Computed values

orthorhombic HfZrC (space group No. 74); DFT-PBEsol; ρ: 9.45 g/cm³; energy above the convex hull of competing phases: 6 meV/atom; electronic density of states at the Fermi level N(EF): 0.29 per eV per atom
MnGeO3 ilmenite, double counting: following, bands: pbesol, kelvin: 600; PBEsol+DMFT at 600 K with no U on the anions; spectral weight on magnetic ions normalised to the total at the poorer edge of the DMFT energy gap, assigned 0 if there is no gap or a broad band sets it: 0.00 %
L12 Ni3In; DFT-r2SCAN; incompressibility: 173 GPa
tetragonal ordered Zr1.5Ti0.5Cu (space group No. 99); derived from r²SCAN and from the RPA on formation and cohesion (on r²SCAN's orbitals); discrepancy in energy of formation between the random-phase approximation and the exchange-correlation functional: 0.01 eV per atom
FeSi-type AuBe; the RPA on the bulk modulus (on r²SCAN's orbitals); RPA bulk modulus: 163.3 GPa
perovskite TbRhO3, U: 5, valence: 3; r²SCAN+U, with Tb³⁺ and U = 5 eV; r2SCAN+U band gap including 4f electrons: 1.14 eV
forsterite (Mg2SiO4) (space group No. 62); DFT-r2SCAN; shear modulus: 84 GPa; E-modulus: 208 GPa [lab value: shear modulus = 81.1 GPa (α, olivine, ultrasonic), Young's modulus = 198 GPa (296 K, from the bulk modulus and Poisson's ratio measured by Chung)]
Ca7Ge3N2 (space group I4/mmm); DFT-r2SCAN; highest magnetic moment on any atom: 0.55 Bohr magnetons; μ0M: 0.00 T; absolute value of the spin polarization at EF: 0.00 %; energy of the lowest non-ferromagnetic order relative to the ferromagnetic state: -55 meV per magnetic atom
InN; DFT-r2SCAN; cell volume per atom: 15.6 Å^3/atom [lab value: volume = 15.39 Å³/atom (diffraction)]
Co9S8 (space group Fm-3m), (110) surface; DFT-r2SCAN; E_surf: 1.07 J/m^2
auricupride (Cu3Au); DFT-r2SCAN; formation energy: -0.04 eV per atom [lab value: formation enthalpy = -26.8 kJ/mol (L12)]
MgGa2Se4 (space group I-4); AFQMC on cohesion (against r²SCAN+rVV10); ΔE_coh (AFQMC − DFT): -0.08 eV per atom
Fe3B2 (space group P4/mbm); revTPSS (remark: the magnetic order is undecided); highest magnetic moment on any atom: 2.15 Bohr magnetons; μ0M: 1.66 T; absolute value of the spin polarization at EF: 18 %
paratellurite (TeO2); DFT-HSE06; calculated energy gap: 4.16 eV [lab value: optical gap = 3.5 eV]
Heusler Ni2MnSb (space group No. 225), (111) surface; DFT-r2SCAN; E_surf: 1.27 J/m^2
tetragonal KAlTe2 (space group No. 140); DFT-r2SCAN; cell volume per atom: 32.8 Å^3/atom